formula & space group & theory & result & experiment \\
\hline
B1 Ba1 F2 Ga1 O3 & P6$_{3}$/m & HSE06 & calculated direct band gap 7.60 eV & - \\
sodium lithium lutetium oxide NaLiLu$_{2}$O$_{4}$ & R3m & HSE06 & calculated direct band gap 5.04 eV; crystal density 7.12 g/cm³; E$_{hull}$ (compound itself excluded from the hull) 39 meV/atom & - \\
TlLu5S8 & C2/m & HSE06 & calculated direct band gap 3.16 eV & - \\
Ba1 Cs1 Sb1 Sn1 Te2 & Cmcm & PBE & calculated direct band gap 0.43 eV & - \\
NaLiMg2H6 & Pmc21 & HSE06 & calculated direct band gap 5.01 eV & - \\
K2CuAuCl6 & C2/m & HSEsol & calculated direct band gap 1.52 eV; calculated band gap in the presence of spin-orbit coupling 1.56 eV; crystal density 3.35 g/cm³; E$_{hull}$ (compound itself excluded from the hull) 50 meV/atom & - \\
F1 Fe1 Ni1 O2 & P$\bar{1}$ & HSE06 & calculated direct band gap 3.08 eV & - \\
Br6 Ta1 Te2 & P$\bar{1}$ & HSE06 & calculated direct band gap 1.40 eV & - \\
radium ruthenium oxide RaRu$_{2}$O$_{6}$ & P$\bar{3}$1m & r2SCAN & calculated direct band gap 0.97 eV & - \\
cesium potassium rhodium fluoride CsK$_{2}$RhF$_{6}$ & R3m & HSE06 & calculated direct band gap 4.67 eV & - \\
MgAl2GeO6 & R3 & r2SCAN & calculated direct band gap 5.40 eV & - \\
K2NiF4-type rubidium tetrafluorozincate & I4/mmm & HSEsol & calculated direct band gap 7.95 eV; crystal density 4.54 g/cm³; E$_{hull}$ (compound itself excluded from the hull) -11 meV/atom & - \\
GaPO$_{4}$ (gallium phosphate) & Cmcm & PBE & calculated direct band gap 3.19 eV & GaPO4 (P3121): band gap 7.1 eV \\
calcium magnesium copper arsenide Ca$_{2}$MgCu$_{3}$As$_{3}$ & P6$_{3}$/mmc & HSE06 & calculated direct band gap 1.03 eV & - \\
SrF$_{2}$ (strontium fluoride) & P4$_{2}$/mnm & HSE06 & calculated direct band gap 8.40 eV & - \\
rock-salt silver iodide & - & HSE06+D3 & calculated direct band gap 3.69 eV; crystal density 7.20 g/cm³ & AgI (iodyrite (hexagonal), P63mc): density 5.6 g/cm³; AgI (wurtzite, P63mc): band gap 2.8 eV (300 K) \\